monoclinic FePO4: theory against experiment

### Volume
| source | value | notes |
|---|---|---|
| DFT-HSE06 | 14.04 Å³/atom | calculated |
| PBE+U | 14.41 Å³/atom | calculated |
| r2SCAN+U | 13.87 Å³/atom | calculated |
| expt. | 13.69 Å³/atom | 295 K, diffraction |

### Density
| source | value | notes |
|---|---|---|
| r2SCAN+U | 3.01 g/cm³ | calculated |
| DFT-HSE06 | 2.97 g/cm³ | calculated |
| expt. | 3.049 g/cm³ | γ, crystal structure |